Calculated properties

We ran hybrid DFT (HSE06) on zinc-blende gallium antimonide and found that its calculated direct gap Eg,dir is 0.283 eV. Experimentally, GaSb (F-43m) has a band gap of 0.73 eV (zincblende, 300 K).

When HfTiO4 [Cm] is calculated with PET-OMat-S (machine-learned potential), the average volume per atom is 13.5 Å3/atom.

We ran hybrid DFT (HSE06) on a sheet of GeSSe (on the lattice of SnSSe) and found that its calculated direct gap Eg,dir is 1.370 eV.

We ran DFT-PBE on CoNi3Si8 [Pm-3m] and found that its lattice parameter along the a axis is 5.407 angstrom, its D_calc is 4.828 g cm⁻³, its mean nearest-neighbor separation is 2.329 angstrom, its shortest Co nearest-neighbour distance is 2.323 angstrom and its distance from Co to its farthest first-shell neighbor is 2.323 angstrom.

We ran DFT-PBE on V5B2Si T2 phase (+2% uniaxial strain along [110], other dimensions held) and found that its density of electronic states g(E) within roughly 0.4 eV on either side of the Fermi level is 0.471 states/eV per atom, its strain energy Es is 6.092 meV/atom and its tension-positive uniaxial stress is 8.450 GPa.

When AgCuTa2O6 [R32] (+1% uniaxial strain along [0001], other dimensions held) is calculated with PET-OMat-S (machine-learned potential), the strain energy Es is 0.959 meV/atom and the tension-positive uniaxial stress is 2.621 GPa.

When BaSrTi2O6 [Amm2] (-1% biaxial strain in the (010) plane) is calculated with rev-vdW-DF2, the electron band mass is 0.60 mₑ.

When a sheet of FeTe is calculated with DFT-PBEsol, the lowest zone-centre optic mode frequency (negative when imaginary) is 84.60 1/cm.

When Ca2ZrTiO6 [P4mm] is calculated with DFT-PBE (remark: doubtful: it includes the strain energy of another functional's geometry), the formation energy from the elements is -3.13 eV atom⁻¹.

We ran MACE-MPA-0 (machine-learned potential) on BaPbHf2O6 [I4mm] and found that its formation energy from the elements is -3.13 eV atom⁻¹.

When As3Se2S [P-3m1] (at 5 GPa) is calculated with PBE+D3(BJ), the density of electronic states g(E) within roughly 0.2 eV on either side of the Fermi level is 0.479 states/eV per atom.

We ran GW (G₀W₀@PBE) on CuAu-ordered Ga2AsP [P-4m2] and found that its calculated direct gap Eg,dir is 1.301 eV. In the lab, GaP0.5As0.5 (alloy, F-43m) shows a smallest direct gap of 2.04 eV (polycrystal, 1e+17 carriers per cm³, 300 K, electroreflectance).

We ran PET-OMat-S (machine-learned potential) on LaNdH6 [R-3m] and found that its lowest zone-centre optic mode frequency (negative when imaginary) is 56.44 1/cm.

When NiAu [R-3m] (-3% biaxial strain in the (0001) plane) is calculated with EAM (force field), the average volume per atom is 13.9 Å3/atom.

We ran DFT (LDA) on TaSiCSn [P3m1] and found that its density of electronic states g(E) within roughly 0.4 eV on either side of the Fermi level is 0.714 states/eV per atom.

We ran DFT-PBE on stannite Cu2MnSnS4 [I-42m] and found that its density of electronic states g(E) within roughly 0.2 eV on either side of the Fermi level is 0.136 states/eV per atom, its spin polarization near EF is 19.11 % and its largest single-site spin moment (m_max) is 4.368 μ_B. When it is measured, the ordered moment is 4.28 μB (for Mn, at 2 K, by neutron diffraction, on a single crystal).